crystal & symmetry & measured & theory & formation energy [eV per atom] \\
\hline
Cu$_3$RuO$_6$ & No. 148 & - & r²SCAN & -0.76 \\
yttrium antimonide (YSb) & No. 187 & YSb (Fm-3m): formation enthalpy = -1.292 eV/atom (powder, high-temperature direct synthesis calorimetry) & r²SCAN & -1.14 \\
NaCd$_{11}$ & No. 141 & - & r²SCAN & -0.05 \\
PrTa2Si2C & P4/mmm & - & r²SCAN & -0.63 \\
Ti$_4$VB$_4$C$_3$ & No. 164 & - & r²SCAN & -0.95 \\
CuAl$_5$O$_8$ & No. 216 & - & r²SCAN & -2.92 \\
Sb2OSeS & C2/m & - & HSE06+D3 & -0.62 \\
IrPSe & No. 198 & - & r2SCAN+rVV10 & -0.75 \\
CsZnAl2As3 & P42/mmc & - & r²SCAN & -0.59 \\
Ti$_3$BeB$_4$C & No. 187 & - & r²SCAN & -0.96 \\
TlCaF3 & R3c & - & HSEsol & -3.12 \\
Zn$_2$CrSe$_3$ & No. 44 & - & r²SCAN & -0.69 \\